When Na2Sc6Hf3N6 in P63/mmc is calculated with r2SCAN+rVV10, the V/N is 15.6 Å^3/atom.

When Mg$_5$Sn$_3$Si$_2$P$_{10}$ in I-4, tetragonal is calculated with r2SCAN+rVV10, the V/N is 23.1 Å^3/atom.

We ran r2SCAN meta-GGA on Ac$_4$Be$_3$O$_9$ in P2$_1$, monoclinic and found that its V/N is 14.1 Å^3/atom.

When Cd$_2$BeSe$_3$ in Cmc2$_1$, orthorhombic is calculated with r2SCAN+rVV10, the V/N is 23.9 Å^3/atom.

We ran r2SCAN meta-GGA on ScZr$_2$V$_3$N$_3$ in P4/nmm, tetragonal and found that its V/N is 12.7 Å^3/atom.

When La$_4$AlTe$_3$ in I4/mmm, tetragonal is calculated with r2SCAN meta-GGA, the V/N is 34.2 Å^3/atom.

When ScTaC$_2$ in R-3m, rhombohedral is calculated with r2SCAN meta-GGA, the V/N is 11.7 Å^3/atom.

When Cr$_2$B$_9$P$_{13}$ in P3m1, trigonal is calculated with r2SCAN meta-GGA, the V/N is 12.3 Å^3/atom.

We ran r2SCAN meta-GGA on KMoO$_3$(OH) in P4$_3$, tetragonal and found that its V/N is 15.1 Å^3/atom.

When CoRhAl$_2$ in Fm-3m, cubic is calculated with r2SCAN+rVV10, the V/N is 12.4 Å^3/atom.

We ran r2SCAN+rVV10 on Ag$_2$Te (silver telluride) in P1, triclinic and found that its V/N is 23.5 Å^3/atom. In experiments on Ag2Te (P21/c), the volume is 22.56 Å³/atom (297 K, diffraction).

When TlCu7Al6O14 in R-3 is calculated with r2SCAN meta-GGA, the V/N is 10.6 Å^3/atom.

When Bi$_2$Ge$_2$O$_7$ in I-42d, tetragonal is calculated with r2SCAN meta-GGA, the V/N is 12.1 Å^3/atom.

We ran r2SCAN meta-GGA on TiTc2Si6 in Fmmm and found that its V/N is 13.1 Å^3/atom.

When K$_8$Tl$_3$Ta$_2$O$_6$F$_9$ in I4/mmm, tetragonal is calculated with r2SCAN meta-GGA, the V/N is 18.1 Å^3/atom.

When Co13Ni3 in Amm2 is calculated with r2SCAN meta-GGA, the V/N is 10.6 Å^3/atom.

When Cu2Te in P-3m1 is calculated with DFT-LDA, the V/N is 17.5 Å^3/atom.

We ran r2SCAN meta-GGA on Ti$_6$O$_7$N$_3$ in Cm, monoclinic and found that its V/N is 11.3 Å^3/atom.

We ran r2SCAN meta-GGA on Mg3Ti4N2 in P63/mmc and found that its V/N is 15.4 Å^3/atom.

We ran r2SCAN meta-GGA on ordered FeGa$_{0.25}$Al$_{0.75}$ in Cmmm, orthorhombic and found that its V/N is 12.9 Å^3/atom.

When Ba2AlHF6 in Pnma is calculated with r2SCAN+rVV10, the V/N is 16.5 Å^3/atom.

We ran r2SCAN+rVV10 on IrSbP in Pbca, orthorhombic and found that its V/N is 18.3 Å^3/atom.

We ran r2SCAN+rVV10 on NaNO$_3$ (sodium nitrate) in P2$_1$/m, monoclinic and found that its V/N is 11.6 Å^3/atom. In experiments on NaNO3 (R-3c), the volume is 12.50 Å³/atom (diffraction).

When Y$_2$AlN in Cmcm, orthorhombic is calculated with r2SCAN meta-GGA, the V/N is 19.4 Å^3/atom.

When NaZnSbSe$_4$ in I-4, tetragonal is calculated with r2SCAN+rVV10, the V/N is 28.2 Å^3/atom.

We ran r2SCAN+rVV10 on Sb$_7$Te in P3m1, trigonal and found that its V/N is 30.5 Å^3/atom.

We ran r2SCAN+U on Zn$_2$Fe$_3$RhO$_8$ in Cm, monoclinic and found that its V/N is 10.8 Å^3/atom.

We ran r2SCAN meta-GGA on Na$_2$LaNiGa$_2$Al$_{19}$O$_{35}$ in P-1, triclinic and found that its V/N is 10.2 Å^3/atom.

We ran r2SCAN meta-GGA on Hf$_{12}$Al$_4$C$_7$ in P-3m1, trigonal and found that its V/N is 15.3 Å^3/atom.

We ran r2SCAN meta-GGA on LiLa2YTa2O8F4 in P-1 and found that its V/N is 13.2 Å^3/atom.

We ran r2SCAN meta-GGA on TlBiS$_2$ (thallium bismuth sulfide) in P6$_3$/mmc, hexagonal and found that its V/N is 27.3 Å^3/atom. Experimentally, TlBiS2 (R-3m) has a volume of 26.59 Å³/atom (295 K, diffraction).

When Sc$_2$Ti$_2$N$_3$ in C2/m, monoclinic is calculated with r2SCAN meta-GGA, the V/N is 11.9 Å^3/atom.